Simulation summary

We ran r²SCAN+D3(BJ) on normal spinel magnesium aluminium oxide (uniaxially strained by +1.2% along [111]) (remark: without LO-TO splitting) and found that its ω_max(Γ) is 772 cm-1. In experiments on unstrained MgAl2O4 (cubic spinel, Fd-3m), the highest zone-centre phonon is 768 cm⁻¹ (single crystal, confocal Raman).
When Al2Se2Te (#109) (uniaxially strained by -1.5% along [100]) is calculated with PBE0, the calculated bandgap energy is 3.98 eV.
When Li2Ca2PAs (P-6m2) is calculated with LDA (remark: without LO-TO splitting), the ω_max(Γ) is 471 cm-1.
When CaIrSn (#129) (at 4.5 GPa) is calculated with PET-OMAD-S (machine-learned potential), the lowest zone-center optical phonon frequency (negative if imaginary) is 88.57 cm-1.
We ran LDA on BaSiClF5 (#107) (remark: doubtful: the cell and its end members may not have kept one structure) and found that its ΔH_mix relative to BaSiF6 (Fm-3m) and BaSiCl6 (Fm-3m) is -10.73 meV per atom.
We ran LDA on TiPtAl2 (#123) (remark: doubtful) and found that its orientationally averaged unscreened plasma frequency is 3.475 eV and its intraband plasma energy for polarisation parallel to the basal plane is 3.178 eV.
We ran SevenNet-0 (machine-learned potential) on Mg2YFe2 (#139) and found that its lowest zone-center optical phonon frequency (negative if imaginary) is 98.11 cm-1.
When IrRhCdAl (#216) is calculated with LDA+SOC, the C44 is 92.41 GPa, the Hill-averaged Poisson ratio is 0.342, the longitudinal sound speed in the polycrystalline material is 5.054 km s⁻¹, the isotropic aggregate V_S is 2.475 km s⁻¹ and the Debye temperature from elastic constants is 340.4 K.
We ran PBEsol+D3 on monoclinic nitrogen(IV) oxide and found that its lowest zone-center optical phonon frequency (negative if imaginary) is 45.73 cm-1.
When V4GaC2As (#187) is calculated with PBEsol, the DOS within ~0.2 eV of E_F is 0.549 states/eV per atom, the Voigt–Reuss–Hill shear modulus is 130.6 GPa, the Hill Young's modulus E_H is 322.2 GPa, the C11 is 348.6 GPa, the C12 is 103.3 GPa and the C13 is 144.3 GPa.
When TiNbMoCu (#216) ((001) biaxial strain, ε = -0.5%) is calculated with AM05, the mean atomic volume is 15.1 Å³/atom.
We ran OFR2 on Ti2Cr2C3 (#12) and found that its DOS within ~0.2 eV of E_F is 0.672 states/eV per atom.
When MnCo2Sn4 (#166) is calculated with r²SCAN, the DOS within ~0.2 eV of E_F is 0.365 states/eV per atom.
When MgLu2O4 (Imma) is calculated with vdW-DF-cx, the calculated bandgap energy is 3.55 eV.
When Mg2PtCu (#123) is calculated with PET-MAD-S 1.6 (machine-learned potential) (remark: doubtful: it relaxed to a cell whose proportions differ from the given one's by over 8%), the Voigt–Reuss–Hill shear modulus is 32.29 GPa, the Hill Young's modulus E_H is 87.21 GPa, the Hill-averaged Poisson ratio is 0.350, the longitudinal sound speed in the polycrystalline material is 4.096 km s⁻¹, the isotropic aggregate V_S is 1.965 km s⁻¹ and the Debye temperature from elastic constants is 265.2 K.
We ran r²SCAN on ordered BeSe0.25S0.75 (#107) (remark: doubtful: it includes the strain energy of another functional's geometry) and found that its formation energy per atom is -0.98 eV per atom.